formula  symmetry  system  theory  remark  result  experimental value
ordered Mg0.5Zn0.5O  #156  +1.5% biaxial strain in the (0001) plane  PBE+D3  -  total energy per atom referenced to zero strain 2.688 meV/atom; mean in-plane normal stress in the tension-positive convention 2.711 GPa  -
B2 NiSi  -  -  PBE  -  volume 11.5 Å³ per atom  NiSi (Pnma): volume = 12.15 Å³/atom (diffraction)
ordered Sn0.5Si0.5HfO4  #44  -  HSE06@PBE  -  theoretical Eg 4.37 eV  -
RbNiCl3  P63/mmc  +2% uniaxial strain along [0001]  r²SCAN  -  length of lattice vector a 6.948 Å; unit-cell parameter c 6.002 Å; theoretical density 3.316 g/cm3; average distance from each atom to its closest neighbor 2.623 Å; shortest Ni–neighbor distance in the first coordination shell 2.409 Å; first-shell Ni bond distance (max.) 2.409 Å  unstrained RbNiCl3 (P63/mmc): a = 6.95, c = 5.9 Å (298 K)
L1₁-ordered PtCu  -  -  EAM (force field)  -  volume 12.8 Å³ per atom  -
Li2PTaO6  #146  -  PBEsol  doubtful  harmonic mean of the directional hole effective masses 3.374 mₑ  -
ordered Ga0.5Al0.5P0.5As0.5  #160  -0.5% biaxial strain in the (11-20) plane  LDA  -  volume 20.9 Å³ per atom  -
HfTi2  #12  +2.4% uniaxial strain along [001]  PET-OMat-S (machine-learned potential)  -  volume 19.3 Å³ per atom  -